Calculated properties

Ca1 N4 Sr1 (C2, #5), +1% uniaxial deformation along [010] by HSE → DOS within ~0.2 eV of E$_F$ 0.369 states/eV per atom, energy difference ΔE with respect to the unstrained lattice 0.257 meV/atom, uniaxial stress σ (positive in tension) 0.576 GPa
bismuth thioiodide (C2/m, #12) by DFT-LDA → calculated VBM–CBM gap 1.4 eV [lab value: BiSI (Pnma): band gap 1.5 eV (powder, room-temperature diffuse reflectance)]